{"compound": "MoSi8As7S8", "space_group": "P1, #1", "method": "HSE06 hybrid DFT", "calculated VBM–CBM gap [eV]": 1.40}
{"compound": "yttrium thallium oxide (Y6Tl3O2)", "space_group": "I4/mmm, #139", "method": "r2SCAN+rVV10", "calculated VBM–CBM gap [eV]": 0.00}
{"compound": "Zn2Cd3TeSe4", "space_group": "Imm2, #44", "method": "r2SCAN meta-GGA", "calculated VBM–CBM gap [eV]": 0.84}
{"compound": "lanthanum chromium oxide (La2CrO6)", "space_group": "C2/c, #15", "method": "HSE06 hybrid DFT", "calculated VBM–CBM gap [eV]": 3.54, "measured": "band gap = 2.39 eV (powder, diffuse reflectance absorption edge)"}
{"compound": "yttrium tin nitride (Y3Sn6N11)", "space_group": "P4bm, #100", "method": "HSE06 hybrid DFT", "calculated VBM–CBM gap [eV]": 2.01}
{"compound": "Ga4SnBi2Te", "space_group": "I-42m", "method": "HSE06+D3", "calculated VBM–CBM gap [eV]": 0.00}
{"compound": "ZnMoO4", "space_group": "P2/c", "method": "HSE06 hybrid DFT", "calculated VBM–CBM gap [eV]": 3.75, "measured": "optical gap = 3.17 eV (at an unstated temperature, by optical absorption, on a powder of microcrystals)"}
{"compound": "Sb2TeSe2", "space_group": "R3m, #160", "method": "HSE06 hybrid DFT", "calculated VBM–CBM gap [eV]": 0.64}
{"compound": "silver mercury iodide (Ag2HgI2)", "space_group": "C2/m, #12", "method": "G0W0 with spin-orbit coupling", "calculated VBM–CBM gap [eV]": 1.69}
{"compound": "calcium platinum tin selenide (Ca7PtSn4Se16)", "space_group": "P-1, #2", "method": "HSEsol", "calculated VBM–CBM gap [eV]": 0.97}
{"compound": "pyrochlore praseodymium stannate", "method": "HSE06 hybrid DFT", "remark": "4f levels left out", "calculated VBM–CBM gap [eV]": 4.46}
{"compound": "Sr-Au-Bi compound Sr2AuBi", "space_group": "Fm-3m, #225", "method": "HSE06 hybrid DFT", "calculated VBM–CBM gap [eV]": 0.65}
{"compound": "sodium gold antimonide (Na2AuSb)", "space_group": "Cmcm, #63", "method": "G0W0 with spin-orbit coupling", "calculated VBM–CBM gap [eV]": 0.74}
{"compound": "Pb24O23Te", "space_group": "Amm2, #38", "method": "HSE06+D3", "calculated VBM–CBM gap [eV]": 1.93}
{"compound": "tin niobate", "space_group": "Pnma, #62", "method": "HSE06 hybrid DFT", "calculated VBM–CBM gap [eV]": 2.42, "measured": "SnNb2O6 (C2/c): band gap = 2.3 eV"}
{"compound": "Ba-Pd-Cd compound Ba3PdCd3", "space_group": "Imm2, #44", "method": "r2SCAN meta-GGA", "calculated VBM–CBM gap [eV]": 0.00}
{"compound": "TlAsO3", "space_group": "R-3, #148", "method": "HSE06 hybrid DFT", "calculated VBM–CBM gap [eV]": 3.82}
{"compound": "vanadium iridium carbide (V4IrC2)", "space_group": "Cmcm, #63", "method": "r2SCAN meta-GGA", "calculated VBM–CBM gap [eV]": 0.00}
{"compound": "indium chromium vanadium oxide (In7CrV8O32)", "space_group": "C2/m, #12", "method": "r2SCAN meta-GGA", "calculated VBM–CBM gap [eV]": 2.54}
{"compound": "Ba4OF6", "space_group": "P42/nmc", "method": "HSE06 hybrid DFT", "calculated VBM–CBM gap [eV]": 5.03}
{"compound": "Nb6SrTlKCl18", "space_group": "R3, #146", "method": "HSE06 hybrid DFT", "calculated VBM–CBM gap [eV]": 1.61}
{"compound": "Zn4TeSe3", "space_group": "I-42m, #121", "method": "G0W0 with spin-orbit coupling", "calculated VBM–CBM gap [eV]": 2.38}
{"compound": "cadmium zinc telluride (Cd2ZnTe3)", "space_group": "Cc, #9", "system": "start: r²SCAN", "method": "GW (G0W0 from r2SCAN)", "calculated VBM–CBM gap [eV]": 2.00}
{"compound": "hafnium zirconium nitride (Hf24Zr8N)", "space_group": "C2, #5", "system": "non-spin-polarized", "method": "r2SCAN meta-GGA", "calculated VBM–CBM gap [eV]": 0.00}